DFT-r2SCAN predicts that Hg2GeSiO6 [Pmn21] has a density ρ of 6.83 g/cm3, an E_hull (compound itself excluded from the hull) of 50 meV per atom and a crystal binding energy relative to isolated atoms of 4.21 eV atom⁻¹.
r²SCAN+U predicts that BaNi₂O₄ [P6₃22, hexagonal] has a formation enthalpy of -1.47 eV atom⁻¹.
DFT-HSE06 predicts that SrLu2O2F4 [Aea2] has a theoretical minimum vertical gap between the valence and conduction bands of 6.62 eV.
DFT-r2SCAN predicts that NaCa₂Co₃O₉ [P3̄c1, trigonal] has a volume per atom of 10.1 Å³/atom.
DFT-PBE predicts that TbWB₄ [Cmmm, orthorhombic] has a volume per atom of 10.7 Å³/atom.
DFT-r2SCAN predicts that ScCu₄Sn [F4̄3m, cubic] has a density ρ of 7.95 g/cm3, an E_hull (compound itself excluded from the hull) of 98 meV per atom, a crystal binding energy relative to isolated atoms of 4.02 eV atom⁻¹ and a total density of states (TDOS) at EF of 0.64 per eV per atom.
DFT (LDA) gives NbNi8Ga [P4/m] a volume per atom of 10.9 Å³/atom.
DFT-r2SCAN predicts that PdPtAu [P4/nmm, tetragonal] has a magnetization M of 0.21 μB per atom.
DFT-r2SCAN predicts that Nb₄BeB₃ [Pmm2, orthorhombic] has a formation enthalpy of -0.72 eV atom⁻¹.
r²SCAN+rVV10 gives Ba₃AsI₃ [Pm3̄m, cubic] a theoretical minimum vertical gap between the valence and conduction bands of 0.99 eV.
DFT-PBEsol gives Ni₂FeAl [Fm3̄m, cubic] a density ρ of 7.31 g/cm3 and a total density of states (TDOS) at EF of 0.99 per eV per atom.
DD-RSH-CAM with spin-orbit coupling predicts that Rb2Sn2O3 [R-3m] has a theoretical electronic band gap of 2.15 eV.
DFT-PBE gives BaF2 [P-62m] a magnetization M of 0.00 μB per atom.
DFT-r2SCAN gives BaZr(BO₃)₂ [R3̄m, rhombohedral] a density ρ of 4.38 g/cm3, an E_hull (compound itself excluded from the hull) of 9 meV per atom and a crystal binding energy relative to isolated atoms of 6.89 eV atom⁻¹.
DFT-PBE predicts that V₂FeB₄ [Immm, orthorhombic] (spin-unpolarized) has a volume per atom of 8.3 Å³/atom.
DFT-r2SCAN gives Np2Ni2Sn [P4/mbm] a K0 of 91 GPa.
DFT-PBE predicts that barium monoferrite (BaFe₂S₄) has a largest atomic magnetic moment of 2.47 Bohr magnetons, a net magnetization of 0.00 T and an energy advantage of parallel spin alignment over the best alternative arrangement of -262 meV per magnetic atom.
DFT-r2SCAN predicts that Y₅NiPb₃ [P6₃/mcm, hexagonal] has a volume per atom of 27.0 Å³/atom.
DFT-r2SCAN predicts that Na₂Ta₂W₇H₁₁ [I4̄m2, tetragonal] has a theoretical electronic band gap of 0.00 eV.
PBEsol+DMFT at 600 K with a fixed double counting, paramagnetic gives SrCrTeO6 [C2] (double counting: fixed, kelvin: 600) a maximum persistent local moment μ_loc (one Cartesian component, paramagnetic DMFT) of 2.0 Bohr magnetons and a largest DMFT instantaneous on-site magnetic moment (z component) of 2.36 Bohr magnetons.
HSEsol predicts that CuHS [P213] has a theoretical electronic band gap of 3.12 eV.
r²SCAN+rVV10 gives HfTeSe [Cm, monoclinic] a formation enthalpy of -1.25 eV atom⁻¹.
r²SCAN+rVV10 gives RbAgPSe3 [C2/m] a volume per atom of 27.7 Å³/atom.
DFT-r2SCAN gives NaLi₂VO₄ [Pc, monoclinic] a formation enthalpy of -2.47 eV atom⁻¹.
DFT-r2SCAN predicts that Li₂PtAl [Fm3̄m, cubic] has a formation enthalpy of -0.49 eV atom⁻¹.
vdW-DF3-opt2 predicts that rhombohedral LaOF [R-3m] has a volume per atom of 15.8 Å³/atom. As measured, it has a volume of 15.96 Å³/atom (diffraction).
r²SCAN+rVV10 gives YC₇I₂ [C2/m, monoclinic] a formation enthalpy of -0.44 eV atom⁻¹.
DFT-HSE06 predicts that Rb₂CuP [Cmcm, orthorhombic] has a theoretical electronic band gap of 1.84 eV.
DFT-PBE predicts that MoCl₅ [C2/m, monoclinic] has a formation enthalpy of -0.87 eV atom⁻¹. As measured, MoCl5 (NbCl5 type, C2/m) has a formation enthalpy of -530 kJ/mol.
DFT-HSE06 gives Na₆ZrO₅ [I4mm, tetragonal] a magnetization M of 0.00 μB per atom.
DFT-r2SCAN predicts that NaEuCu2F8 [I422] has a theoretical minimum vertical gap between the valence and conduction bands of 0.78 eV.
DFT-HSE06 gives RbLaS2 [R-3m] a volume per atom of 30.8 Å³/atom. Experimentally, it has a volume of 30.54 Å³/atom (293 K, diffraction).